Calculated properties

According to PBE0, GeSc₂S₂Te₂ in Imm2 (under uniaxial strain of -0.75% in the [010] direction) has a computed Eg (direct) of 1.417 eV.

According to HSE06+D3, C₆HI₂N₃O₆ in C2 (at p = 1.5 GPa) has a computed Eg (direct) of 2.830 eV.

At the HSE06 level, Ni2In-type strontium dihydride shows a computed Eg (direct) of 3.955 eV.

At the rVV10 level, C₆H₁₀S₆ in C2 (at p = 6 GPa) shows a computed Eg (direct) of 1.278 eV.

According to DD-PBE0, C₇H₇BrO₄ in P1̄ has a computed Eg (direct) of 5.472 eV.

According to GLLB-SC, In2Si2O7 in Fd-3m (+5.4% shear strain between [001] and [110]) has a computed Eg (direct) of 4.661 eV.

According to HSE06, Sr₄Ca₂SnGeSe₈ in C2/m (+3.6% shear, axes [001] and [010]) has a computed Eg (direct) of 2.298 eV.

At the r2SCAN level, ordered Ge₀.₈₇₅Si₀.₁₂₅ in Cm (under uniaxial strain of +2.25% in the [100] direction) shows a computed Eg (direct) of 0.431 eV.

In experiments on Li3VO4 (Pmn21), the optical gap is 3.87 eV (single crystal, UV-visible transmission edge). According to DD-RSH-CAM, Li₃VO₄ (trilithium vanadate) in I4̄3m has a computed Eg (direct) of 5.831 eV.

At the rVV10 level, CI₃F in Pnma (at p = 6 GPa) shows a computed Eg (direct) of 1.407 eV.

According to PBEsol, In₂Al₃As₃Sb₂ in Imm2 ((001) biaxial strain, ε = +0.5%) has a computed Eg (direct) of 0.325 eV.

According to PBEsol+D3(BJ), AgBGeO4 in I-4 has a computed Eg (direct) of 1.980 eV.

Measurements on unstrained MgTe (zincblende, F-43m) find a band gap of 3.4 eV (direct, low temperature). According to HSE06, B8 magnesium telluride (under uniaxial strain of -1% in the [112̄0] direction) has a computed Eg (direct) of 2.825 eV, a hole effective mass (harmonic mean over directions) of 0.315 mₑ, an elastic strain energy of 0.504 meV atom⁻¹ and a uniaxial stress σ (positive in tension) of -0.647 GPa.

According to r²SCAN0, BaSrPb2Zn2N4 in Amm2 has a computed Eg (direct) of 1.547 eV.

At the M08-SO level, ZrTi₂Pt₃Si₃ in P3m1 ((0001) biaxial strain, ε = +2%) shows a computed Eg (direct) of 4.193 eV.

At the HSE06 level, KSc₂NbO₆ in R3 shows a computed Eg (direct) of 5.202 eV and an optical transition energy (median) of 9.861 eV.

According to HSE06, Cs₄Cu₂PSb in Amm2 has a computed Eg (direct) of 1.825 eV.

At the GW (G0W0@r²SCAN) level, Cd5Mg3S7Te in Cm shows a computed Eg (direct) of 2.732 eV and an optical transition energy (median) of 7.296 eV.

According to LDA, Sn₂GeZnO₄ in Pm has a computed Eg (direct) of 1.010 eV.

As measured, PbO (P4/nmm) has a smallest direct gap of 2.84 eV (300 K, optical absorption). At the r²SCAN+rVV10 level, orthorhombic plumbous oxide shows a computed Eg (direct) of 2.655 eV.

At the HSE06 level, KLuO2 in P63/mmc shows a computed Eg (direct) of 5.319 eV.

At the r2SCAN level, MgS (magnesium monosulfide) in P4₂/mnm shows a computed Eg (direct) of 4.080 eV.

According to HSE06, C₉Fe₃O₉Te₂ in P1̄ has a computed Eg (direct) of 2.689 eV.

At the r2SCAN level, CsCaI₃ (caesium calcium iodide) in Cmcm shows a computed Eg (direct) of 4.045 eV.

According to HSE06, Hf₂FePtSb₂ in I4̄2d ((001) biaxial strain, ε = +1.2%) has a computed Eg (direct) of 1.634 eV, a hole effective mass (harmonic mean over directions) of 0.358 mₑ, an elastic strain energy of 5.176 meV atom⁻¹ and a mean biaxial stress (tension positive) of 3.461 GPa.

According to RS-DDH, Mg₃WN₄ in C2/m ((001) biaxial strain, ε∥ = +1%, ε⊥ = 0) has a computed Eg (direct) of 4.136 eV.

At the PBEsol level, Fr₂TiH₆ in P3̄m1 (in the Fr₂HfH₆ lattice) shows a computed Eg (direct) of 0.775 eV.

According to DD-RSH-CAM, CdHgZn₂Te₂Se₂ in P1 has a computed Eg (direct) of 1.497 eV.

At the optB86b-vdW level, MgZn₂Cl₆ in C2/m shows a computed Eg (direct) of 4.444 eV.

At the HSE06 level, ZnInAsSe in R3m ((0001) biaxial strain, ε = +1.5%) shows a computed Eg (direct) of 1.028 eV, an optical transition energy (median) of 5.121 eV, an elastic strain energy of 4.315 meV atom⁻¹ and a mean biaxial stress (tension positive) of 1.780 GPa.

At the DSH level, BaCuAlF6 in P312 (at 1.5 GPa) shows a computed Eg (direct) of 7.515 eV.

Experimentally, RhTeCl (C2/m) has a band gap of 0.7 eV (295 K, transmission EELS excitation onset). According to HSE06, RhTeCl in C2/m has a computed Eg (direct) of 1.736 eV.